DFT results

CaPtSi (P2_13) was studied in LDA (remark: doubtful: it includes the strain energy of another functional's geometry), where its energy of formation equals -1.00 eV/atom.

Br_O (next to 1 V) in cubic O7V2Zr (Pa-3) (1/28 substitution) was studied in HSE06, where its substitution energy equals 2.41 eV.

Within r2SCAN+SOC, a neutral Zr-on-Hf antisite in HfZr2MoN4 (P3m1) (32-atom cell, from the pure elements) (remark: doubtful: it includes the strain energy of another functional's geometry) is found to have a defect formation energy of -0.13 eV.

an Al4As2PSb(100) slab (I-42m) (film 8.6 angstroms in thickness) was studied in HSE06, where its ionization energy equals 5.16 eV.

Br_Te (5-fold site) in Sc4SeTe4 (C2/m) (1/12 substitution) was studied in r²SCAN, where its substitution energy equals -0.04 eV.

CdMg2MnS2Te2 (Cm) was studied in SevenNet-0 (machine-learned potential), where its shear modulus (Hill average) equals 12.00 GPa, its Young's modulus (Hill average) equals 32.93 GPa, its highest zone-centre vibration of the computed cell equals 312.6 cm⁻¹, its energy of mixing from MgCdSTe and MgMnSTe in the Pmc21 structure equals -3.642 meV/atom, its Poisson's ratio (Hill average) equals 0.372 and its longitudinal speed of sound in a polycrystal equals 3.883 km/s.

Within r²SCAN, Co4Fe2Pd3Pt3 (Cm) is found to have a net moment of 1.31 μB/atom.

C4Ta7Zr (P3m1) was studied in MACE-MPA-0 (machine-learned potential), where its bulk modulus equals 259 GPa.

Fe_Ir in Ir2MnTa (P4/mmm) (1/16 substitution) was studied in r²SCAN, where its lattice constant a equals 4.049 Å, its lattice constant c equals 3.626 Å, its mean distance from the doped site to its 12 nearest neighbours equals 2.762 Å and its change in volume per atom equals -0.322 %.

Within r²SCAN, RuCo2Ni3Al6 (Pmm2) (remark: doubtful) is found to have a largest spin moment on one atom of 0.914 μB.

Neutral Na_Sr in NaO9Sr2Ta3 (P-3m1) (supercell of 30 atoms) was studied in HSEsol, where its density of states within about 0.4 eV of the Fermi level equals 0.153 states/eV per atom.

Within SCAN+rVV10, S2Sc6Te3 (C2) is found to have an energy of formation of -1.37 eV/atom.

Within HSE03, Ge2Pd6Sb (P-62m) is found to have a density of states within about 0.2 eV of the Fermi level of 0.128 states/eV per atom.

The (101) surface of Ga2Te5 (I4/m) (20.6 Å film) was studied in rMGGAC, where its computed band gap equals 1.61 eV. As measured, Ga2Te5 (I4/m) has a smallest direct gap of 1.36 eV (film, optical absorption corrected for scattering).

Within HSE06, Ba8S7O (P-3m1) is found to have a volume of 30.8 Å³/atom.

Within r2SCAN+rVV10, Cu3Ge2Sr (P6_3/mmc) is found to have a density of states within about 0.4 eV of the Fermi level of 0.379 states/eV per atom.